Simulation summary

TiMoN [#109], (001) biaxial strain, ε = -1.6% / SevenNet-l3i5 (machine-learned potential) / energy relative to the unstrained cell 9.666 meV/atom / mean in-plane stress, positive in tension -8.308 GPa
GaPt$_{7}$ [#225], at the lattice parameters of LiPt$_{7}$ / AM05 / density of states within about 0.2 eV of the Fermi level 1.079 states/eV per atom
LiSbTe2 [Fd-3m] / GGA-PBEsol / formation energy -0.45 eV per atom
Mo2RuCo [P4/mmm], on the lattice of Ta2RuCo / GGA-PBEsol / mean distance to the nearest neighbour 2.649 Å / mean distance from the Mo site to its 14 nearest neighbours 2.855 Å
In$_{2}$GaN$_{3}$ [#8], (010) biaxial strain, ε = -0.5% / GGA-PBEsol (remark: doubtful: the gap is so narrow that the bands may be inverted) / electron effective mass 0.03 electron masses
TmV$_{2}$Fe$_{10}$ [#71] / GGA-PBE / formation energy -0.08 eV per atom
Ag$_{3}$As [#25], (001) biaxial strain, ε = +2% / GGA-PBEsol / volume 17.4 Å³ per atom
GaP [P63mc], on the lattice of GaAs / LDA / lowest optical phonon at the zone centre (negative if imaginary) 82.84 cm⁻¹
ordered Mg$_{0.5}$Zn$_{0.5}$O [#166] / LDA / volume 9.4 Å³ per atom
Ru$_{2}$PtNi [#10] / GGA-PBE (remark: without LO-TO splitting) / highest zone-center phonon 237 cm⁻¹
ordered NiGe$_{0.25}$Si$_{0.75}$ [#6], (001) biaxial strain, ε = +2% / GGA-PBE / lattice constant a 5.362 Å / lattice constant b 3.432 Å / lattice constant c 5.595 Å / density 6.316 g/cm³ / mean distance to the nearest neighbour 2.319 Å / shortest distance from Ni to its first shell of neighbours 2.294 Å
ordered PbS$_{0.5}$Te$_{0.5}$ [#166], (11$\bar{2}$0) biaxial strain, ε = +1% / PET-OMAD-S (machine-learned potential) / volume 29.8 Å³ per atom
BaSrCdAs$_{2}$ [#156] / GGA-PBE (remark: doubtful: it includes the strain energy of another functional's geometry) / formation energy -0.81 eV per atom
B2 ZrCu, +1.5% (001) biaxial strain, out-of-plane dimension fixed / GGA-PBE / density of states within about 0.2 eV of the Fermi level 1.453 states/eV per atom / mean Fermi velocity 2.807 10⁵ m/s / energy relative to the unstrained cell 4.141 meV/atom
Pt [Im-3m] / GFN1-xTB (tight binding) / volume 17.2 Å³ per atom; vs lab value: Pt (Fm-3m): volume = 15.08 Å³/atom (diffraction)
Al$_{4}$HfZrC$_{5}$ [#160], +3% (0001) biaxial strain, out-of-plane dimension fixed / SevenNet-0 (machine-learned potential) / energy relative to the unstrained cell 28.65 meV/atom / mean in-plane stress, positive in tension 11.71 GPa
bcc In / LAK / volume 29.5 Å³ per atom; vs lab value: In (I4/mmm): volume = 26.02 Å³/atom (diffraction)
zinc blende GeC / r²SCAN / formation energy 0.31 eV per atom
Mg$_{3}$Zn$_{2}$CdS$_{3}$Se$_{3}$ [#157], +1.2% uniaxial strain parallel to [0001] / GGA-PBEsol / volume 23.5 Å³ per atom
SnO$_{2}$ [#154], 8 GPa / rigid-ion Morse (force field) / volume 12.5 Å³ per atom; vs lab value: SnO2 (P42/mnm) at ambient pressure: volume = 11.97 Å³/atom (diffraction)
otavite (CdCO3) [R-3c], -2.4% biaxial strain in the (10-10) plane / PET-OMat-S (machine-learned potential) / volume 11.8 Å³ per atom; vs lab value: unstrained CdCO3 (R-3c): volume = 11.39 Å³/atom (diffraction)
In4NP2As [R3m] / r²SCAN / volume 23.7 Å³ per atom
Zr$_{2}$Ta$_{3}$N$_{5}$ [#166] / r²SCAN+SOC (remark: doubtful: it includes the strain energy of another functional's geometry) / formation energy -1.35 eV per atom
TiNb$_{7}$N$_{8}$ [#47] / MACE-MPA-0 (machine-learned potential) / volume 10.8 Å³ per atom
TiS2 [P-3m1] / LDA / volume 17.2 Å³ per atom; vs lab value: volume = 19.14 Å³/atom (diffraction)
PbFCl-type SrFCl / MACE-MPA-0 (machine-learned potential) / lowest optical phonon at the zone centre (negative if imaginary) 94.28 cm⁻¹
NbFe$_{6}$Si$_{6}$ [#191] / vdW-DF-cx / magnetic moment 0.54 μB per atom
Si$_{7}$Ge$_{4}$Sn$_{3}$ [#8] / optB88-vdW (remark: without LO-TO splitting) / highest zone-center phonon 453 cm⁻¹
TiReS$_{4}$ [#187], at the lattice parameters of WReS$_{4}$ / LDA / density of states within about 0.2 eV of the Fermi level 0.783 states/eV per atom / largest spin moment on one atom 0.000 μB
Mg2SnSiN4 [I-4], +1.5% uniaxial strain along [100], other dimensions held / GGA-PBE / energy relative to the unstrained cell 1.893 meV/atom / uniaxial stress, positive in tension 3.178 GPa
ordered Mg$_{0.5}$Cd$_{0.5}$S [#166], 12 GPa / r²SCAN / change in volume -10.82 %
HfNbTi2O8 [Cm], -0.8% biaxial strain in the (100) plane / r²SCAN (remark: doubtful) / density of states within about 0.4 eV of the Fermi level 0.294 states/eV per atom